Calculated properties

K2FePt2O6 (C2/m); r2SCAN+U shifted to the HSE06 gap; calculated absorption threshold measured from the band-gap energy: 0.16 eV; direct absorption onset at α = 10 μm⁻¹: 3.28 eV; direct optical absorption coefficient α at λ = 589 nm: 1.5 per μm; theoretical maximum power conversion efficiency of a 0.5 μm thick solar cell from direct absorption: 20.8 %
CeTaO4 (I41/a); r2SCAN+U; hole effective mass m_h* in the (001) plane: 24 m_0; m*_h,∥c: 22 m_0
RbKTcCl6 (P-31c); r2SCAN+rVV10 shifted to the HSE06 gap; refractive index n (λ → ∞): 1.76; optical dielectric constant: 3.09; index of refraction at 589 nm: 1.81; long-wavelength refractive-index anisotropy: 0.001; Δn(589 nm): 0.006; Abbe number V_d: 18
Hf6BSb2 (P-62m); r2SCAN; D(E_F): 0.27 per eV per atom
YbRh (Pm-3m); r2SCAN; D(E_F): 1.82 per eV per atom
GdCu2O4 (I41/a); r2SCAN; bulk-to-shear modulus ratio: 2.59; v_l: 5.92 km/s; transverse elastic wave velocity v_t: 2.99 km/s; average speed of sound: 3.35 km/s; T_Debye: 447 K; minimum lattice thermal conductivity: 1.3 W/m-K
Sc2TaNbGe2 (P-4m2); r2SCAN; volume-normalized absorption cross section of a small nanosphere in water (400–700 nm): 12 μm²/μm³; volume-normalized absorption cross section of a small nanosphere in water (700–1350 nm): 4.7 μm²/μm³
Ca3Pd2Sn7 (Cmmm); r2SCAN; Drude plasma energy ħΩ_p: 4.66 eV; Fermi-surface rms average of v_F: 7.23 ×10⁵ m/s; resistivity–mean free path product (ρλ): 17.2 ×10⁻¹⁶ Ω m²; minimum plasma energy ħω_p: 2.97 eV; largest principal plasma frequency: 5.36 eV; resistivity–mean free path product along the best axis: 13.4 ×10⁻¹⁶ Ω m²
Ba2OTe (P4/nmm); r2SCAN+rVV10; atomic volume: 32 A^3/atom [lab value: volume = 31.49 Å³/atom (200 K, diffraction)]
K3AcNp2Se6 (C2/m); HSE06; calculated E_g: 1.5 eV
Y4As2TeSe (P2/m); r2SCAN+rVV10; C11: 144 GPa; C12: 39.2 GPa; C13: 54.6 GPa; C22: 144 GPa; C23: 54.3 GPa; C33: 121 GPa
Sr2Ag12Al5 (R-3m); r2SCAN; hyperbolic window width: 0.00 eV; mean imaginary part of the interband dielectric function from 800 to 2500 nm: 62